| Crystal | Symmetry | Case | expt. | Method | Remark | Result |
|---|---|---|---|---|---|---|
| Cd2Hg3Te6Zn | Cm | - | - | Stillinger-Weber (force field) | - | shear modulus (Hill average) 17.18 GPa; Young's modulus (Hill average) 45.61 GPa; Poisson's ratio (Hill average) 0.328; longitudinal speed of sound in a polycrystal 3.098 km/s; transverse speed of sound in a polycrystal 1.568 km/s; elastic Debye temperature 163.4 K |
| alpha-zirconium monosilicide | Pnma | (010) slab, film 7.6 angstroms in thickness | - | PBE | - | surface energy 1.80 J/m2 |
| In4NP3 | R3m | (11-20) slab, film 6.1 angstroms in thickness | - | SevenNet-l3i5 (machine-learned potential) | - | surface energy 0.53 J/m2 |
| IrO4Pt | P-421m | (100) slab, film 6.9 angstroms in thickness | - | PBE | - | density of states within about 0.2 eV of the Fermi level 0.838 states/eV per atom |
| S4Se2W3 | Cm | free-standing 2D crystal, 1L | - | RPBE | doubtful | ionization energy 5.77 eV |
| CN2Nb4Ta2 | C2 | Pb_Nb center (site 1 of 2), 25% Pb doping | - | TPSS | - | density of states within about 0.4 eV of the Fermi level 0.464 states/eV per atom |
| CdSe2Zn | Pmc21 | Cd_i^{×} center, 32-atom simulation cell, with respect to the elemental phases | - | SevenNet-0+D3(BJ) (machine-learned potential) | - | formation energy 1.34 eV |
| TaSi3C2Ge2 | P3m1 | (11-20) surface, 6.7 Å film | - | PBEsol | - | density of states within about 0.2 eV of the Fermi level 0.348 states/eV per atom |
| MoS6W2 | Cm | free-standing 2D crystal, 1L | - | optB88-vdW | doubtful: it includes the strain energy of another functional's geometry | formation energy -0.96 eV/atom |
| tetragonal perovskite lead titanium oxide | - | Pb_i^{×} center, 30-atom host supercell | - | PBE | - | computed widest gap near the Fermi level 1.347 eV; computed gap between filled and empty levels 0.419 eV |
| tantalum(V) oxide (Ta2O5) | Pmmn | (010) slab, film 6.6 angstroms in thickness | - | PW91 | doubtful: it includes the strain energy of another functional's geometry | surface energy 0.74 J/m2 |
| GeO4Si | C2221 | - | - | HSE06@PBE | - | computed band gap 6.14 eV |
| GeCSi6 | R3 | - | - | LDA | - | density of states within about 0.4 eV of the Fermi level 0.151 states/eV per atom |
| NbW3Se8 | P-6m2 | neutral W-on-Se antisite (site 2 of 4), 36-atom cell | - | optB88-vdW | - | density of states within about 0.4 eV of the Fermi level 0.327 states/eV per atom |
| zincblende aluminium phosphide | - | (110) slab, film 11.6 angstroms in thickness | - | PBE | - | ionization energy 5.74 eV |
| Ge2Si3 | C2/m | (001) slab, 10.6 Å film with H-terminated surfaces | - | PBE0@PBE | - | computed band gap 2.44 eV |
| α-lead difluoride | Pnma | (010) slab, film 3.9 angstroms in thickness | bulk PbF2 (Fm-3m): band gap = 5.84 eV (298 K, reflectance) | r²SCAN | - | computed band gap 5.27 eV |
| zinc tin phosphide (ZnSnP2) | Fdd2 | - | - | rev-vdW-DF2 | - | volume 23.4 Å³/atom |
| rocksalt indium(III) phosphide | Fm-3m | (110) slab, film 7.7 angstroms in thickness | InP (F-43m): work function = 4.65 eV ((110) face) | rev-vdW-DF2 | - | work function 4.95 eV |
| CSnZr2 MAX phase | - | Sc_Zr center, 25% Sc doping | - | PBEsol | - | density of states within about 0.4 eV of the Fermi level 0.367 states/eV per atom |
| alpha-cristobalite germanium oxide | P41212 | (001) slab, film 5.4 angstroms in thickness | - | PBE0@PBE | - | ionization energy 9.90 eV |
| TaAsO5 | Pnma | neutral As-on-Ta antisite, 28-atom cell, from the pure elements | - | SevenNet-0 (machine-learned potential) | - | formation energy 8.16 eV |
| AgCa | Cmcm | (010) slab, film 5.7 angstroms in thickness | - | LDA | doubtful | surface energy 0.77 J/m2 |
| 2H-WSSe | P63mc | Br substituting for Se, 1 in 8 | - | PBE+D3(BJ) | - | lattice constant a 3.206 Å; mean distance from the doped site to its 3 nearest neighbours 2.633 Å; change in volume per atom 0.076 % |
| MoSTe | - | free-standing 2D crystal | - | HSE06 | doubtful | ionization energy 5.80 eV |
| Mo7N8Ta | P3m1 | V_Mo^{×} center (site 3 of 3), 32-atom host supercell | - | revPBE | - | density of states within about 0.4 eV of the Fermi level 0.456 states/eV per atom |
| B2 cobalt aluminide | Pm-3m | (110) slab, film 6.0 angstroms in thickness | - | PBEsol | - | work function 4.90 eV |
| dolomite-type B2O6SnSr | - | In_Sn center, 1 of 4 replaced | - | vdW-DF-cx | doubtful: it includes the strain energy of another functional's geometry | substitution energy 2.49 eV |
| NiPd | R-3m | (10-10) slab, film 6.1 angstroms in thickness | - | r²SCAN | - | net magnetic moment 0.57 μB/atom |
| orthorhombic iron tetraboride | - | (010) slab, film 10.5 angstroms in thickness | - | PBEsol | - | work function 5.84 eV |
| Si2TaTi | P-6m2 | V_Ta^{×} center, 36-atom simulation cell, with respect to the elemental phases | - | r2SCAN+D3(BJ) | doubtful: it includes the strain energy of another functional's geometry | formation energy 2.21 eV |
| GeSi5N8 | Pm | Ga substituting for Si (site 2 of 5), 1 in 10 | - | PBEsol | doubtful: the moment doesn't fit the electron count, so bands are partly filled on this k-mesh | net spin moment of the cell 0.684 μB; largest spin moment on one atom 0.125 μB |